Simulation summary

Crystal & Symmetry & Case & lab value & Functional & Remark & Result \\
\hline
Cu2CdSiSSe3 & Cm & -1.6% uniaxial strain along [100] & - & HSE06 hybrid DFT & - & calculated direct gap E$_{g}$,dir 1.718 eV; energy relative to the unstrained structure 1.328 meV per atom; uniaxial stress (tension positive) -1.213 GPa \\
tetragonal Mg$_{3}$RhCu$_{2}$ & P4/mmm & - & - & HSE06 hybrid DFT & - & D(E) averaged from about 0.2 eV below to about 0.2 eV above E$_{F}$ 0.264 states/eV per atom \\
tetragonal ScMnPt$_{2}$ & I4/mmm & on the lattice of TiMnPt2 & - & HSE06 hybrid DFT & - & calculated energy gap 0.00 eV \\
rhombohedral Y$_{2}$ZnFe$_{3}$ & R$\bar{3}$m & - & - & DFT (PBEsol) & - & lowest optical phonon frequency at Γ (imaginary shown as negative) 115.6 cm⁻¹ \\
C15 TiCo$_{2}$ & - & +3% biaxial strain in the (110) plane & - & DFT (PBEsol) & - & lowest optical phonon frequency at Γ (imaginary shown as negative) -75.11 cm⁻¹ \\
tetragonal InTaO$_{4}$ & I4$_{1}$md & - & InTaO4 (P2/c): volume = 11.98 Å³/atom (diffraction) & r2SCAN meta-GGA & - & V/N 12.3 Å^3/atom \\
CClF3 & Cmc21 & - & - & MACE-MPA-0+D3(BJ) (machine-learned potential) & doubtful: it relaxed to a cell whose proportions differ from the given one's by over 8%; without LO-TO splitting & ω$_{max}$(Γ) 1056 cm⁻¹ \\
cubic MgK$_{2}$ZnH$_{6}$ & Fm$\bar{3}$m & - & - & DFT (PBEsol) & - & ΔH$_{f}$ -0.19 eV/atom \\
monoclinic Rb$_{2}$GeF$_{2}$Cl$_{4}$ & C2/m & - & - & HSE06 hybrid DFT & - & calculated direct gap E$_{g}$,dir 4.747 eV \\
L12 TiCo$_{3}$ & - & -1.2% biaxial strain in the (111) plane & - & r2SCAN meta-GGA & doubtful & net spin moment 0.69 μB/atom \\
tetragonal ordered Nb$_{2}$Te$_{0.75}$S$_{0.25}$ & I4mm & - & - & r2SCAN+D3(BJ) & - & ρ 7.708 g/cm3; mean nearest-neighbour distance 2.748 angstrom; length of lattice vector a 4.837 angstrom; c 21.33 angstrom; average distance from Te to its 5 nearest neighbors 2.892 angstrom; average distance from S to its 5 nearest neighbors 2.565 angstrom \\
rhombohedral Rh$_{5}$Sn & R32 & - & - & vdW-DF3-opt2 & - & V/N 14.7 Å^3/atom \\
monoclinic LaSeO$_{3}$F & P2$_{1}$/m & - & - & r2SCAN meta-GGA & - & lowest optical phonon frequency at Γ (imaginary shown as negative) 35.64 cm⁻¹ \\
tetragonal Ni$_{2}$B & I4/mcm & at 8 GPa & - & r2SCAN meta-GGA & - & lowest optical phonon frequency at Γ (imaginary shown as negative) 172.0 cm⁻¹ \\
triclinic AlIn$_{3}$P$_{2}$AsSb & P1 & +1% uniaxial strain along [010] & - & DFT (PBEsol) & - & energy relative to the unstrained structure 0.458 meV per atom; uniaxial stress (tension positive) 0.556 GPa \\
tetragonal HfNbSn & I4/mmm & - & - & BLYP & - & ΔH$_{f}$ -0.16 eV/atom \\